Computed values

monoclinic CuSn2GaO4 [C2/m, no. 12], ε_[001] = +2%, uniaxial
functional: HSE12s
calculated band gap: 1.98 eV

Cd2ZnSe3 [P3m1], on the lattice of Cd2ZnS3
functional: r²SCAN
mean distance to the nearest neighbour: 2.445 Å
mean distance from the Se site to its 4 nearest neighbours: 2.480 Å

orthorhombic TaSi2 [Cmcm, no. 63]
functional: PET-OMat-S (machine-learned potential)
volume: 15.0 Å³/atom
observed: TaSi2 (P6422): volume 14.47 Å³/atom (diffraction)

tetragonal Sr2Au2CoO2S2 [I4/mmm, no. 139]
functional: HISS
remark: doubtful
volume: 17.1 Å³/atom

trigonal AlGeO3 [P-31m, no. 162]
functional: DFT-LDA
mean electron effective mass: 0.44 m_e

trigonal RbCaSbI6 [P312, no. 149], under biaxial strain of -0.75% in the (0001) plane
functional: r2SCAN+D4
volume: 47.0 Å³/atom

monoclinic Ir4Tl4AlB [C2/m, no. 12]
functional: GGA-PBEsol
volume: 17.4 Å³/atom

tetragonal ordered PtCd0.5Zn0.5 [P4/mmm, no. 123]
functional: r²SCAN
lattice constant a: 2.923 Å
lattice constant c: 7.275 Å
density: 15.17 g/cm³
mean distance to the nearest neighbour: 2.696 Å
observed: a = 2.9, c = 7.24 Å (diffraction)

tetragonal PbGe7 [P-4m2, no. 115]
functional: optB86b-vdW
bulk modulus: 53 GPa

Hf5GaN4 [I4/m], at 6 GPa
functional: optB88-vdW
density of states within about 0.2 eV of the Fermi level: 0.305 states/eV per atom

ZnTi5 [P-6m2]
functional: GGA-PBEsol
resistivity times mean free path, ρλ (in the basal plane): 11.77 10⁻¹⁶ Ω m²
Poisson's ratio (Hill average): 0.416
longitudinal speed of sound in a polycrystal: 5.186 km/s
transverse speed of sound in a polycrystal: 1.971 km/s
elastic Debye temperature: 262.1 K

chalcopyrite CuTlTe2
functional: SOGGA
formation energy: -0.04 eV/atom
observed: CuTlTe2 (phase not stated): formation enthalpy -72.6 kJ/mol (298 K, EMF)

VRe [Pm-3m]
functional: HSE
calculated band gap: 0.00 eV

tetragonal Ca5Bi2O2 [P4/mmm, no. 123]
functional: MACE-MPA-0 (machine-learned potential)
elastic constant C44: 32.16 GPa
highest zone-centre vibration of the computed cell: 386.2 cm⁻¹
Poisson's ratio (Hill average): 0.235
longitudinal speed of sound in a polycrystal: 4.156 km/s
transverse speed of sound in a polycrystal: 2.447 km/s
elastic Debye temperature: 275.8 K

hexagonal Hf2S [P63/mmc, no. 194], ε_[11-20] = -1.2%, uniaxial
functional: GGA-PBEsol
lowest optical phonon at the zone centre (negative if imaginary): 73.76 cm⁻¹

CdHgZn3Se5 [R3m]
functional: GGA-PBEsol
shear modulus (Hill average): 21.08 GPa
Young's modulus (Hill average): 56.38 GPa
elastic constant C11: 84.42 GPa
elastic constant C12: 44.30 GPa
elastic constant C13: 39.46 GPa

rhombohedral ordered Rb2S0.5Se0.5 [R-3m, no. 166]
functional: ωB97X
calculated smallest direct gap: 6.887 eV

cubic LiTiRhGe [F-43m, no. 216]
functional: GGA-PBEsol
static dielectric constant: 31.2

CsLuCdBr6 [P312]
functional: GGA-PBEsol
formation energy: -1.66 eV/atom

orthorhombic Hg3S2Te [Imm2, no. 44]
functional: DFT-LDA
lowest optical phonon at the zone centre (negative if imaginary): 20.81 cm⁻¹

tetragonal AgZnAsO4 [I-4, no. 82]
functional: HSE
volume: 15.2 Å³/atom

orthorhombic TiV2Ru [Immm, no. 71]
functional: r²SCAN
volume: 13.9 Å³/atom

orthorhombic AgCu5 [Cmmm, no. 65]
functional: HISS
volume: 13.0 Å³/atom

rhombohedral CsTlBr2 [R-3m, no. 166]
functional: GGA-PBEsol
remark: doubtful
hole mass (harmonic mean over directions): 1.264 m_e